DFT results

Within revPBE, Al2Ru (space group No. 164) is found to have a lowest optical phonon at the zone centre (negative if imaginary) of 165.9 cm⁻¹.
MgZn2O3 (space group No. 186) (on the lattice of CdZn2O3) was studied in DFT-PBEsol, where its shear modulus (Hill average) equals 48.12 GPa, its Young's modulus (Hill average) equals 121.4 GPa, its elastic constant C11 equals 157.8 GPa, its elastic constant C12 equals 60.30 GPa and its elastic constant C13 equals 40.69 GPa.
Within DFT-PBE, VSeO4 (space group P21/c) (spins alternating (010) planes) is found to have a net moment of 0.0 μB per atom.
A sheet of ordered NbS1.5Se0.5 was studied in DFT-r2SCAN, where its density of states within about 0.2 eV of the Fermi level equals 0.714 states/eV per atom.
Within PET-OMAD-S (machine-learned potential), MoIr (space group No. 166) is found to have an energy relative to the P-3m1 structure of -223.0 meV/atom.
Within MACE-MPA-0+D3(BJ) (machine-learned potential), In8Se5S3 (space group P3m1) (+1.5% shear strain between [1-100] and [11-20]) is found to have an energy relative to the unstrained cell of 0.443 meV/atom and a shear stress of 0.326 GPa.
Within DFT (LDA), W2SSe3 (space group P-3m1) (remark: doubtful: it includes the strain energy of another functional's geometry) is found to have an energy relative to the P3m1 order of 1.140 meV/atom.
MnVP2 (space group No. 31) (-3% uniaxial strain along [100]) was studied in DFT (LDA), where its density of states within about 0.2 eV of the Fermi level equals 0.815 states/eV per atom.
Within DFT (LDA), calcite-type InBO3 (-4.5% biaxial strain in the (10-10) plane) is found to have a computed smallest direct gap of 3.525 eV.
Janus SnSSe (space group No. 156) was studied in r²SCAN+D3(BJ), where its hole mass (harmonic mean over directions) equals 0.696 m_e, its shear modulus (Hill average) equals 21.32 GPa, its Young's modulus (Hill average) equals 52.96 GPa, its elastic constant C11 equals 122.5 GPa and its elastic constant C12 equals 32.99 GPa.
Within DFT-PBEsol, Ag2PbP2O7 (space group No. 2) (-3% uniaxial strain along [100]) is found to have a lattice constant a of 5.126 Å, a lattice constant b of 6.800 Å, a lattice constant c of 10.34 Å, a density of 6.114 g/cm³, a mean distance to the nearest neighbour of 1.729 Å and a shortest distance from O to its first shell of neighbours of 1.514 Å. In experiments on Ag2PbP2O7 (P-1), a = 5.502, b = 7.008, c = 10.018 Å (diffraction, on the paper's own axes).
Within DFT-HSE06, Sr3AsBi (space group No. 221) is found to have a computed band gap of 0.2 eV.